At the DFT (LDA) level, Rb4Ca3CdCl12 [Im-3m] (+1.5% uniaxial strain along [001], other dimensions held) shows a ⟨d_NN⟩ of 2.803 angstrom, a minimum first-shell coordination distance d_min of Cd of 2.554 angstrom and a maximum first-shell Cd–neighbour separation r_max of 2.598 angstrom.

According to DFT-HSE06, Cs₂AgGaF₆ [#225] has a calculated lowest direct bandgap of 4.682 eV.

According to DFT-PBE, Fe₇Ni [#123] ([110]–[001] shear strain: +4.5%) has a net magnetic moment μ of 2.22 μB/atom.

According to PBE+U, Eu₂SmPt₇Sb₄ [#12] has an E_f of -0.76 eV atom⁻¹.

At the PBE0@PBE level, ordered InTe₀.₅Se₀.₅ [#160] (under 4 GPa) shows a calculated lowest direct bandgap of 1.166 eV.

At the DFT-PBE level, ordered AlP₀.₆As₀.₄ [#160] shows an E_f of -0.57 eV atom⁻¹.

According to DFT-PBEsol, 4H-SiC [#186] (remark: doubtful: it includes the strain energy of another functional's geometry) has an E_f of -0.27 eV atom⁻¹. Experiment gives it a formation enthalpy of -66.6 kJ/mol (4H).

According to DFT-PBEsol, WMo5 [P2/m] has an atomic volume of 15.4 Å³/atom.

According to DFT-PBEsol, BaSrTi₂O₆ [#123] (-2.4% [110] uniaxial strain) has an atomic volume of 12.0 Å³/atom.

At the MACE-MPA-0 (machine-learned potential) level, SiGeO4 [F-43m] shows a lowest zone-center optical phonon frequency (negative if imaginary) of -120.5 cm-1.

At the PET-OMat-S (machine-learned potential) level, PtReS₃Se [#156] (remark: doubtful: it includes the strain energy of another functional's geometry) shows an E_f of -0.02 eV atom⁻¹.

At the DFT-PBE level, yavapaiite-type BaMoP₂O₈ ((001) in-plane biaxial strain of +1.6%) (remark: doubtful: differences from other cells or methods may come from unequal k-meshes, smearings or other settings) shows a highest spin moment of any atom of 1.563 μ_B. Experiment gives BaMoP2O8 (C2/m) an ordered moment of 1.42 μB (for Mo, with a calculated covalent form factor, at 1.5 K, by neutron diffraction, on a powder).

At the DFT-PBE level, PbTiO₃ [#221] (in the PbZrO₃ lattice) (remark: doubtful) shows a m_e* of 0.78 m₀.

At the optB86b-vdW+U level, CsNiP3O9 [R3] shows a net magnetic moment μ of 0.14 μB/atom.

At the DFT (LDA) level, H₄NF phase I shows a lowest zone-center optical phonon frequency (negative if imaginary) of 57.73 cm-1, an average ε_∞ of 1.843, an orientationally averaged refractive index in the long-wavelength limit of 1.358 and a signed birefringence (n_ε − n_ω) of 0.002. In experiments on H4NF (P63mc), the refractive index is 1.315 (solid, at 589 nm).

At the PBEsol+SOC level, PtZnSn₂ [#164] shows an electronic DOS g(E_F) of 0.366 states/eV per atom and a ⟨v_F⟩ of 9.242 10⁵ m/s.

At the SevenNet-0 (machine-learned potential) level, SmB5P [P4mm] (+3.6% uniaxial strain along [001]) shows an atomic volume of 11.9 Å³/atom.

According to DFT-PBEsol, ordered Ta₀.₈Nb₀.₂N [#38] ((001) in-plane biaxial strain of -3%) has a maximum first-shell Nb–neighbour separation r_max of 2.219 angstrom and a strain along the (001) plane normal of 1.759 %.

At the DFT-PBE level, IrPt [#12] (under 4 GPa) shows an atomic volume of 14.9 Å³/atom.

According to PET-MAD-S 1.6 (machine-learned potential), ordered Si₀.₁₂₅Ge₀.₈₇₅ [#215] has an empirically predicted hardness H_V of 5.968 GPa, a longitudinal sound speed in the polycrystalline material of 4.885 km s⁻¹, a v_t (polycrystal) of 2.829 km s⁻¹ and a Debye characteristic temperature from elastic data of 330.9 K.

According to HSE06@PBE, β-Ge₃N₄ [#176] has a calculated lowest direct bandgap of 3.599 eV.

According to SevenNet-l3i5 (machine-learned potential), TiNiSi4 [F222] (remark: doubtful: it relaxed to a cell whose proportions differ from the given one's by over 8%) has a lowest zone-center optical phonon frequency (negative if imaginary) of 69.26 cm-1.

According to PET-OMat-S (machine-learned potential), FePt [R-3m] has an atomic volume of 14.1 Å³/atom. When FePt (P4/mmm) is measured, the volume is 13.80 Å³/atom (diffraction).

According to DFT-PBEsol, grattarolaite (Fe₃PO₇) (remark: not the ground state; doubtful) has a lowest zone-center optical phonon frequency (negative if imaginary) of 50.63 cm-1.